crystal  space group  system  functional  remark  result  measured
DyNiAs₂  P4/nmm, #129  -  PBE  -  a-axis length 3.960 Å; c 9.370 Å  -
MgGe₂SnTe₅  P3m1, #156  under uniaxial strain of -1.5% in the [0001] direction  LDA  -  calculated energy gap 0.0 eV  -
CuPt-ordered InGaSb₂  R3m, #160  under uniaxial strain of +2.4% in the [0001] direction  WC  -  calculated energy gap 0.0 eV  unstrained Ga0.5In0.5Sb (alloy, F-43m): band gap 0.43 eV
Ga₂AlP₂As  P3m1, #156  (0001) biaxial strain, ε = -2.4%  r2SCAN  -  calculated E_g^dir 1.933 eV  -
GeBi3SbTe7  P3m1  -4.5% biaxial strain in the (0001) plane, other dimensions held  rev-vdW-DF2  -  mean nearest-neighbour distance 3.000 Å; shortest Bi–neighbor distance in the first coordination shell 3.025 Å; longest Bi bond length in the first coordination shell 3.203 Å  -
kotoite-type Mg₃B₂O₆  -  (010) biaxial strain, ε = -4.5%  PET-OMat-S (machine-learned potential)  -  volume per atom 9 Å^3/atom  unstrained Mg3B2O6 (Pnnm): volume 9.29 Å³/atom (diffraction)
MoRu  P6̄m2, #187  -  PBEsol  -  a-axis length 2.740 Å; c 4.402 Å; density ρ 11.43 g/cc; mean nearest-neighbour distance 2.710 Å; shortest Mo–neighbor distance in the first coordination shell 2.710 Å; longest Mo bond length in the first coordination shell 2.740 Å  -
lead zirconate  P4mm, #99  -  PBEsol  doubtful: it includes the strain energy of another functional's geometry  E_form -2.6 eV atom⁻¹  -
MgLa₆Al  P4/mmm, #123  -  PBEsol  -  volume per atom 30 Å^3/atom  -
PbGa₅P₄  R3m, #160  -  PBE  -  volume per atom 23 Å^3/atom  -
Ga2AlN3  P3m1  -  GLLB-SC  -  calculated E_g^dir 3.585 eV  Ga2AlN3 (alloy, P63mc): band gap 4.09 eV (film, photoluminescence peak)
YScN₂  P4/mmm, #123  under uniaxial strain of -3% in the [100] direction  PBEsol  -  c 4.699 Å; density ρ 5.328 g/cc; mean nearest-neighbour distance 2.318 Å; shortest N–neighbor distance in the first coordination shell 2.318 Å; longest N bond length in the first coordination shell 2.350 Å; mean strain normal to the load axis 0.619 %  -